DFT results

crystal; symmetry; functional; remark; result; experiment
tetragonal Sm2Rh2CdH2; #127; r2SCAN; -; energy of formation -0.64 eV per atom; -
InGa3; Pmc21; r2SCAN; -; volume 21.5 Å³ per atom; -
monoclinic Co2(AsO4)(OH); #9; r2SCAN+U; -; energy of formation -1.33 eV per atom; -
MnRuF6; R-3; r2SCAN; -; "density 4.32 g/cm³; cohesive energy 4.21 eV/atom"; -
hexagonal Cs2K2AuBi; #187; r2SCAN+rVV10; -; volume 40.9 Å³ per atom; -
CeSiO4; I41/amd; r2SCAN+U; -; calculated band gap 1.90 eV; -
PbMgSc2O5; Cmcm; PBEsol; -; calculated band gap 2.87 eV; -
orthorhombic PtTeCl; #62; HSEsol; -; volume 24.8 Å³ per atom; -
orthorhombic LaRhTe; #62; r2SCAN; -; volume 24.8 Å³ per atom; -
hexagonal TaMnGe; #189; PBE; -; calculated band gap 0.00 eV; -
rhombohedral Nb2Ni6Be9Ga2; #166; r2SCAN; -; "largest atomic moment 0.07 μB; magnetisation 0.02 T; size of the spin polarisation at Fermi level 1 %"; -
cubic YNi2; #227; r2SCAN; -; "density 7.59 g/cm³; energy above competing phases 5 meV/atom; cohesive energy 4.84 eV/atom; states at Fermi level 0.39 per eV per atom"; -
triclinic C4H4I2; #2; r2SCAN+D4; -; volume 16.7 Å³ per atom; volume 16.56 Å³/atom (90 K, diffraction)
orthorhombic HoMgCu2Al2; #20; r2SCAN; -; volume 16.8 Å³ per atom; -
tetragonal Fe2VF6; #136; r2SCAN; -; "largest atomic moment 3.40 μB; magnetisation 0.00 T; lead of parallel spins over the best other order -42 meV per magnetic atom"; -
Li3Mn4O8; C2/m; r2SCAN+U; the magnetic order is undecided; net moment 0.00 μB per atom; -
Ba2ZnSb2; Ibam; r2SCAN; -; energy of formation -1.08 eV per atom; -
tetragonal Zr2Si; #140; r2SCAN; -; "density 6.01 g/cm³; cohesive energy 6.18 eV/atom; states at Fermi level 0.44 per eV per atom"; density 5.96 g/cm³ (C16 tetragonal)
orthorhombic Li7U2N6; #65; r2SCAN; -; calculated band gap 0.00 eV; -
monoclinic LiCo(CN2)2; #15; r2SCAN+rVV10; -; energy of formation -0.18 eV per atom; -
rhombohedral U2O5; #160; r2SCAN; -; net moment 0.29 μB per atom; -
tetragonal SrIr2SiAs; #129; r2SCAN; -; energy of formation -0.80 eV per atom; -
tetragonal MgMn2Ge2; #139; r2SCAN; -; energy of formation -0.14 eV per atom; -
tetragonal RbZn4As3; #123; r2SCAN; -; calculated least direct gap 0.30 eV; band gap 0.58 eV (polycrystal, Arrhenius fit of intrinsic resistivity above 595 K)